Computed values

Within r²SCAN, Li3In2Se4F [P21] is found to have a volumetric mass density of 4.19 g/cc, an energy relative to the most stable decomposition products of 38 meV per atom and a cohesive energy Ec of 3.49 eV per atom. Ba3SrZn2Ir2O12 [Pn-3m, cubic] was studied in r²SCAN, where its magnetic moment per atom equals 0.00 μ_B/atom. SrScCoRuAg [Cmcm, orthorhombic] was studied in r²SCAN, where its ΔHf equals -0.07 eV per atom. Within vdW-DF-cx, Ac2NI3 [C2/m, monoclinic] is found to have a mean atomic volume of 35.3 Å³ per atom. As measured, Ge2SeS (alloy, Pnma) has a band gap of 1.28 eV (optical absorption). Ge2SeS [P21/m, monoclinic] was studied in r²SCAN+rVV10, where its calculated Eg equals 0.58 eV. Within r²SCAN+rVV10, Y2Pt2Te5 [P-1] is found to have a ΔHf of -1.03 eV per atom. Ge2MoN4 [P63/mmc, hexagonal] was studied in r²SCAN, where its ΔHf equals -0.35 eV per atom. Within r²SCAN, ThTcCo3 [P-6m2, hexagonal] is found to have a ΔHf of 0.23 eV per atom. Within PBEsol, Ti2Co2NiCuIn2 [P4/nmm, tetragonal] is found to have a G of 61 GPa and a Young modulus of 161 GPa. Experimentally, CuInO2 (R-3m) has a volume of 13.60 Å³/atom (diffraction). Within r²SCAN+U+rVV10, delafossite copper indium oxide is found to have a mean atomic volume of 13.6 Å³ per atom. Within r²SCAN, Ta2VO6 [Pbcn, orthorhombic] is found to have a highest magnetic moment on any atom of 2.09 μB, a magnetization of 0.00 T and an energy advantage of parallel spin alignment over the best alternative arrangement of -51 meV per magnetic atom. NaCu3Zn2Ru2O12 [Pn-3, cubic] was studied in r²SCAN+U, where its ΔHf equals -1.15 eV per atom.